Computed values

Crystal; Space group; Case; Functional; Remark; Result; experiment
SbP3; R3, rhombohedral; -; DFT-PBEsol; -; volume 21.5 Å³ per atom; -
SrCuBi; P-6m2, hexagonal; -; PET-MAD-S 1.6 (machine-learned potential); -; "elastic constant C44 23.78 GPa; Poisson's ratio (Hill average) 0.237; longitudinal speed of sound in a polycrystal 3.442 km/s; transverse speed of sound in a polycrystal 2.022 km/s; elastic Debye temperature 219.8 K"; -
Pb3ZnTe4; P-43m, cubic; -; DFT (r2SCAN); -; "density 5.844 g/cm³; mean distance to the nearest neighbour 2.860 Å; lattice constant a 6.981 Å; mean distance from the Te site to its first shell of neighbours 2.686 Å"; -
Ta2B; I4/mcm; +1.5% uniaxial strain along [100]; DFT (r2SCAN); -; volume 13.7 Å³ per atom; unstrained Ta2B (I4/mcm): volume = 13.56 Å³/atom (diffraction)
CdZn2HgTe4; I-4, tetragonal; -; GLLB-SC; -; mean electron effective mass 0.06 electron masses; -
Ta2O5; C2/m, monoclinic; -1.2% [100] uniaxial strain; SevenNet-l3i5 (machine-learned potential); doubtful: it relaxed to a cell whose proportions differ from the given one's by over 8%; volume 18.4 Å³ per atom; unstrained Ta2O5 (Pmmm): volume = 12.73 Å³/atom (diffraction)
NbS2; -; atomically thin sheet, uniaxially strained in-plane by -1%, normal to a shortest lattice vector; DFT (r2SCAN); without LO-TO splitting; highest zone-center phonon frequency 406 cm⁻¹; -
YbFCl; P4/nmm; at 3 GPa; TASK; -; mean electron effective mass 0.48 electron masses; -
AgAlSe2O8; C2/m; at 4 GPa; hybrid DFT (HSE06); -; calculated band gap 3.91 eV; -
Ca2RuCu3O6; C2/m, monoclinic; -; DFT (r2SCAN); -; "density 4.644 g/cm³; mean distance to the nearest neighbour 1.912 Å; lattice constant a 5.777 Å; lattice constant b 10.10 Å; lattice constant c 6.078 Å; β of the conventional cell 109.4 °"; -
tetragonal Nb5Ge3; -; -0.5% isotropic strain within the (100) plane; DFT (r2SCAN); -; volume 16.7 Å³ per atom; -
Y2V2O7; Fd-3m, cubic; +2.25% isotropic strain within the (111) plane; DFT-PBEsol; -; volume 11.5 Å³ per atom; -
VTaSiC3; P3m1, trigonal; +0.5% [1-100] uniaxial strain; DFT (r2SCAN); -; volume 12.0 Å³ per atom; -
HfMn2Zn3; P4/mmm, tetragonal; -; DFT (r2SCAN); -; volume 15.4 Å³ per atom; -
Os2B3; P6_3/mmc, hexagonal; -; hybrid DFT (HSE06); -; formation energy -0.32 eV per atom; -
LuTaS4; P2/m, monoclinic; -; HSE06+D3(BJ); -; lowest optical phonon at the zone centre (negative if imaginary) -114.3 cm⁻¹; -